DFT results

Task: estimate the r2SCAN result for HfTaSi (Pnma).
Answer: formation energy per atom -0.74 eV per atom

Q: What does PBEsol give for Rb2SrCaAs2 (P-4m2)?
A: The hole effective mass mh* harmonically averaged over directions is 0.933 m0, the polycrystalline shear modulus in the Voigt-Reuss-Hill approximation is 9.33 GPa, the modulus of elasticity (Hill average) is 24.35 GPa, the second-order elastic constant C11 is 40.63 GPa, the second-order elastic constant C12 is 5.10 GPa and the second-order elastic constant C13 is 15.32 GPa.

Task: estimate the HSE06 result for ordered Mo0.5W0.5O3 (P3) (1:1 superlattice) (remark: doubtful: two programs disagree under PBEsol).
Answer: average distance from W to its 3 nearest neighbors 1.779 Å

Task: estimate the HSE06 result for wolframite-type InVO4.
Answer: formation energy per atom -2.07 eV per atom

Task: estimate the SCAN result for CuPtCo2O4 (P2/m) (1:1 superlattice).
Answer: computed band gap 0.00 eV

Task: estimate the MACE-MPA-0 (machine-learned potential) result for CuNiO2 (Pmmm) (3:3 superlattice).
Answer: polycrystalline shear modulus in the Voigt-Reuss-Hill approximation 31.84 GPa, modulus of elasticity (Hill average) 87.03 GPa, ν_VRH 0.367, vL (polycrystal) 5.112 km/s, polycrystalline transverse sound velocity 2.346 km/s and Debye temperature from elastic wave velocities 353.2 K

Task: estimate the PBEsol+D3 result for K2Na2PoTe (P4mm) (1:1 superlattice) (remark: doubtful).
Answer: hole effective mass mh* harmonically averaged over directions 0.551 m0

Task: estimate the PBEsol result for FeRuPt (I4mm) (remark: not the ground state).
Answer: net magnetization 0.56 μB/atom

Q: What does HSE06 give for RbKNb2O6 (Amm2) (1 + 1 superlattice)?
A: The average distance from Rb to its 12 nearest neighbors is 2.888 Å.

Q: What does LDA give for a free-standing 2D crystal of CdBr2?
A: The computed band gap is 3.26 eV.

Q: What does vdW-DF2 give for Fe3CoPdPt (P2/m) (1 + 1 superlattice)?
A: The mean density of states in a window of roughly ±0.4 eV centred on EF is 0.821 states/eV per atom, the spin polarization near EF is -29.89 % and the largest atomic spin magnetic moment is 2.717 μB.

Q: What does PBEsol give for VC (P6_3/mmc)?
A: The V/N is 9.1 Å³/atom.
When VC (Fm-3m) is measured, the volume is 9.14 Å³/atom (diffraction).